Computed values

Formula	Symmetry	System	Method	Remark	Result	observed
trigonal Hf-Nb compound Hf4Nb	No. 164	at a pressure of 2 GPa	LDA	-	volume per atom 20 Å³/atom	-
tetragonal perovskite AgCsF3	-	[110] axis strained by +2.25%, remaining dimensions unchanged	PBE	-	mean density of states in a window of roughly ±0.2 eV centred on EF 0.217 states/eV per atom; total energy per atom referenced to zero strain 0.245 meV/atom; σ_uniaxial (tensile > 0) 0.507 GPa	-
tetragonal lithium indium iron oxide Li2InFeO4	No. 119	+3.6% [100]/[001] shear strain	PBE	-	net magnetic moment μ 0.5 Bohr magnetons per atom	-
rhombohedral manganese iron oxide MnFeO3	No. 161	-	PET-OMat-S (machine-learned potential)	-	softest optical mode frequency at q = 0 (negative if unstable) -466.2 cm-1	-
CePbCuO4	I4mm	-	LAK	doubtful: it includes the strain energy of another functional's geometry	ΔHf -2.2 eV per atom	-
monoclinic Co-Pd-Ni compound Co10Pd5Ni	No. 6	-	EAM (force field)	without LO-TO splitting	highest Γ-point phonon frequency 281 cm-1	-
L11 CuNi	-	-	vdW-DF2	-	avg. Fermi velocity vF 3.327 10⁵ m/s; maximum local spin moment 0.206 μ_B	-
cubic zinc telluride	-	-	PBEsol	-	volume per atom 28 Å³/atom	volume 28.22 Å³/atom (diffraction)
hexagonal AlC4SiTa6	No. 187	-	r²SCAN	-	mean density of states in a window of roughly ±0.4 eV centred on EF 0.314 states/eV per atom	-
cubic iron monosilicide	No. 225	-	PBEsol	not the ground state	ρ 5.563 g cm⁻³; ⟨dNN⟩ 2.322 Å; a-axis lattice constant 4.645 Å; closest interatomic contact involving iron 2.322 Å	FeSi (cubic, P213): density 6.1 g/cm³ (298 K)
HfZr3O8	Pm	-	LDA	-	hole effective mass mh* harmonically averaged over directions 2.286 m0	-
AgBiNCl	R3m	-	LDA	-	effective mass of electrons 0.35 m0	-
trigonal Co-Ag-Al compound CoAg2Al5	No. 164	uniaxial strain ∥ [0001]: +1.6%	PBE	-	volume per atom 16 Å³/atom	-
monoclinic chromium niobium telluride CrNbTe4	No. 10	using the CrVTe4 cell parameters	rev-vdW-DF2	-	computed energy band gap 0.0 eV	-
Ta3NiSi4	Pm	-	PW91	-	mean density of states in a window of roughly ±0.2 eV centred on EF 0.435 states/eV per atom	-
Bi2GaSbTe6	-	freestanding sheet, using the Bi2InSbTe6 cell parameters	PBEsol	-	conduction band minimum below the vacuum level 4.5 eV	-
tetragonal Ru-Cu-Al compound RuCuAl4	No. 123	+1.5% biaxial strain parallel to (110)	PBE	-	mean density of states in a window of roughly ±0.2 eV centred on EF 0.359 states/eV per atom; total energy per atom referenced to zero strain 4.485 meV/atom; average in-plane normal stress (+ tensile, − compressive) 2.771 GPa	-
orthorhombic Mn2SSe	No. 21	-	RPBE	-	net magnetic moment μ 0.0 Bohr magnetons per atom	-
trigonal MoO9Te2	No. 164	-	HSE06	-	computed energy band gap 1.4 eV	-
tetragonal sodium bismuth titanate	No. 99	-	GW (G₀W₀@PBE)	-	computed energy band gap 4.2 eV	NaBiTi2O6 (alloy, R3c): band gap 3.26 eV (diffuse reflectance)
tetragonal zirconium tantalum carbide ZrTaC2	No. 123	-	MACE-MPA-0 (machine-learned potential)	-	volume per atom 12 Å³/atom	-
La2TiAl3O9	Cmmm	-	PBE	-	net magnetic moment μ 0.1 Bohr magnetons per atom	-
orthorhombic hafnium silicate	No. 65	-	vdW-DF	-	volume per atom 11 Å³/atom	HfSiO4 (I41/amd): volume 10.73 Å³/atom (diffraction)
monoclinic GeMg2O6Sn	No. 8	-1.6% biaxial strain parallel to (100)	PBEsol	-	total energy per atom referenced to zero strain 4.100 meV/atom; average in-plane normal stress (+ tensile, − compressive) -3.287 GPa	-